DFT results

half-Heusler HfPtSn by r²SCAN (remark: without LO-TO splitting) -> highest zone-center phonon 171 cm-1
KCuZnF6 (Imma) by r²SCAN (remark: has imaginary modes; without LO-TO splitting) -> highest zone-center phonon 559 cm-1
Cd4 Cs1 P3 (No. 123) by r²SCAN+rVV10 (remark: without LO-TO splitting) -> highest zone-center phonon 272 cm-1
Cu1 O2 Pt1 (No. 53) by r²SCAN (remark: without LO-TO splitting) -> highest zone-center phonon 652 cm-1
magnesium hafnate (MgHfO3) (No. 148) by r²SCAN (remark: without LO-TO splitting) -> highest zone-center phonon 675 cm-1
As1 Cu2 Fe1 O6 (No. 1) by r²SCAN+U (remark: without LO-TO splitting) -> highest zone-center phonon 699 cm-1
magnesium monosulfide (MgS) (No. 160) by r²SCAN (remark: without LO-TO splitting) -> highest zone-center phonon 418 cm-1 [measured: MgS (Fm-3m): highest zone-centre phonon 240 cm⁻¹ (infrared spectroscopy)]
Ge1 In1 O6 Sb1 (No. 102) by r²SCAN (remark: without LO-TO splitting) -> highest zone-center phonon 802 cm-1
Mg2SeS (P3m1) by r²SCAN (remark: without LO-TO splitting) -> highest zone-center phonon 334 cm-1
Ba1 P15 (No. 2) by r²SCAN+rVV10 (remark: without LO-TO splitting) -> highest zone-center phonon 473 cm-1
La2N2Te (C2/c) by r²SCAN (remark: without LO-TO splitting) -> highest zone-center phonon 1018 cm-1
C6 Co1 N6 Pr1 (No. 194) by r²SCAN (remark: without LO-TO splitting) -> highest zone-center phonon 2257 cm-1
Ir1 O6 Pt1 Sr2 (No. 12) by r²SCAN (remark: without LO-TO splitting) -> highest zone-center phonon 713 cm-1
LuBiCl6 (C2) by r²SCAN+rVV10 (remark: without LO-TO splitting) -> highest zone-center phonon 264 cm-1
Ca2 Co1 F8 Sr1 (No. 10) by r²SCAN+U (remark: without LO-TO splitting) -> highest zone-center phonon 414 cm-1
Ag2 O6 Te1 Zr1 (No. 148) by r²SCAN (remark: without LO-TO splitting) -> highest zone-center phonon 820 cm-1